DFT-r2SCAN predicts that YRh$_{2}$Si$_{2}$ (#139) (at a pressure of 4 GPa) has a lattice parameter a of 4.014 angstrom, a c-axis lattice parameter of 9.865 angstrom, a ρ of 7.333 g/cm^3, a mean nearest-neighbour distance of 2.514 angstrom, a shortest bond length from Si to its first coordination sphere of 2.373 angstrom and a maximum first-shell Si–neighbour separation r$_{max}$ of 2.401 angstrom. Experimentally, YRh2Si2 (I4/mmm) at ambient pressure has a = 4.018, c = 9.897 Å (powder, X-ray diffraction).

PBE+D3(BJ) gives Sc2Bi2Te3 (R-3m) a lattice parameter a of 3.877 angstrom, a c-axis lattice parameter of 47.31 angstrom, a ρ of 7.205 g/cm^3 and a mean nearest-neighbour distance of 2.974 angstrom.

DFT-PBEsol gives PbSnSeTe (#123) a lattice parameter a of 4.406 angstrom, a c-axis lattice parameter of 6.199 angstrom, a ρ of 7.346 g/cm^3, a mean nearest-neighbour distance of 3.100 angstrom, a shortest bond length from Pb to its first coordination sphere of 3.100 angstrom and a maximum first-shell Pb–neighbour separation r$_{max}$ of 3.116 angstrom.

DFT-PBE gives Ta$_{4}$WZrC$_{6}$ (#156) a lattice parameter a of 3.177 angstrom, a c-axis lattice parameter of 15.57 angstrom, a ρ of 13.06 g/cm^3 and a mean nearest-neighbour distance of 2.232 angstrom.

DFT (LDA) gives RuNi (#166) ((0001) in-plane biaxial strain of +0.8%) a lattice parameter a of 2.590 angstrom, a c-axis lattice parameter of 12.27 angstrom, a ρ of 11.17 g/cm^3, a mean nearest-neighbour distance of 2.533 angstrom, a shortest bond length from Ni to its first coordination sphere of 2.533 angstrom and a maximum first-shell Ni–neighbour separation r$_{max}$ of 2.590 angstrom.

DFT-PBEsol predicts that clausthalite (lead selenide) (at a pressure of 0.5 GPa) has a lattice parameter a of 6.084 angstrom, a ρ of 8.439 g/cm^3, a mean nearest-neighbour distance of 3.042 angstrom, a shortest bond length from Pb to its first coordination sphere of 3.042 angstrom, a maximum first-shell Pb–neighbour separation r$_{max}$ of 3.042 angstrom and a volumetric change of -0.917 %. Measurements on PbSe (Fm-3m) at ambient pressure find a density of 8.3 g/cm³. Measurements on PbSe (cF8, Fm-3m) at ambient pressure find a = 6.12 Å.

DFT-PBE predicts that Hf$_{2}$SnSiO$_{8}$ (#119) (+2.4% [110] uniaxial strain) has a lattice parameter a of 6.805 angstrom, a c-axis lattice parameter of 6.403 angstrom, a ρ of 7.081 g/cm^3, a mean nearest-neighbour distance of 1.857 angstrom, a shortest bond length from Si to its first coordination sphere of 1.659 angstrom and a maximum first-shell Si–neighbour separation r$_{max}$ of 1.659 angstrom.

DFT-PBE gives Ho$_{2}$Co$_{5}$B$_{4}$ (#12) a lattice parameter a of 9.738 angstrom, a unit-cell parameter b of 5.008 angstrom, a c-axis lattice parameter of 6.738 angstrom and a cell angle beta (conventional cell) of 129.0 °.